Computed values

Within DFT-LDA, neutral Ta on the Cu site in Rb₂CuTaS₄ (space group Fddd, No. 70) (supercell of 32 atoms) is found to have a theoretical widest gap near the Fermi level of 0.765 eV and a theoretical gap between filled and empty levels of 0.765 eV.
A neutral O vacancy (site 5 of 6) in Sc2ZnVO6 (space group P1) (30-atom cell) was studied in HSE (remark: doubtful: the cell isn't fully relaxed), where its theoretical widest gap near the Fermi level equals 2.111 eV, its theoretical gap between filled and empty levels equals 2.111 eV, its net spin moment of the cell equals 5 μB and its largest spin moment on one atom equals 1.597 μB.
A Cd-for-Zn substitution in ScAg₂ZnF₇ (space group Imm2, No. 44) (sublattice concentration 1/4) was studied in DD-r²SCANH, where its theoretical widest gap near the Fermi level equals 6.359 eV and its theoretical gap between filled and empty levels equals 6.359 eV.
In experiments on undoped MgSiAs2 (I-42d), the optical gap is 1.83 eV (at an unstated temperature). Within WC, Sn substituting for As in chalcopyrite MgSiAs2 (space group I-42d) (3.12% Sn) (remark: doubtful) is found to have a theoretical widest gap near the Fermi level of 0.584 eV.
Within GW (G0W0 from r²SCAN), Ge₂Si₅ (space group I-4m2, No. 119) is found to have a theoretical widest gap near the Fermi level of 0.986 eV and a theoretical gap between filled and empty levels of 0.986 eV.
Within AK13, neutral H in an interstitial position in Lu₂GeSiO₇ (space group Cm, No. 8) (supercell of 33 atoms) is found to have a theoretical widest gap near the Fermi level of 3.206 eV and a theoretical gap between filled and empty levels of 1.904 eV.
Within DFT-LDA, Be₂Cd₂Zn₃S₇ (space group Cm, No. 8) is found to have a theoretical widest gap near the Fermi level of 1.895 eV and a theoretical gap between filled and empty levels of 1.895 eV.
Within HSE, Ge₉Si₇ (space group Cm, No. 8) is found to have a theoretical widest gap near the Fermi level of 1.029 eV and a theoretical gap between filled and empty levels of 1.029 eV.
Within r²SCAN, Se substituting for Bi (12-fold site) in Ba5Bi2O2 (space group P4/mmm) (1 in 8) (remark: doubtful: the moment doesn't fit the electron count, so bands are partly filled on this k-mesh) is found to have a theoretical widest gap near the Fermi level of 0.595 eV and a theoretical gap between filled and empty levels of 0.000 eV.
In experiments on HfSiO4 (amorphous), the band gap is 6.0 eV. HfSiO₄ (space group I4₁/amd, No. 141) was studied in GW (G0W0 from r²SCAN), where its theoretical widest gap near the Fermi level equals 7.796 eV and its theoretical gap between filled and empty levels equals 7.796 eV.
Within DSH, a P-for-Se substitution in TeOSe (space group P2₁/m, No. 11) (sublattice concentration 1/8) (remark: doubtful) is found to have a theoretical widest gap near the Fermi level of 1.034 eV.
Within DD-r²SCANH, the neutral At vacancy (site 1 of 4) in CdAt₃ (space group C2, No. 5) (supercell of 32 atoms) (remark: doubtful) is found to have a theoretical widest gap near the Fermi level of 1.595 eV.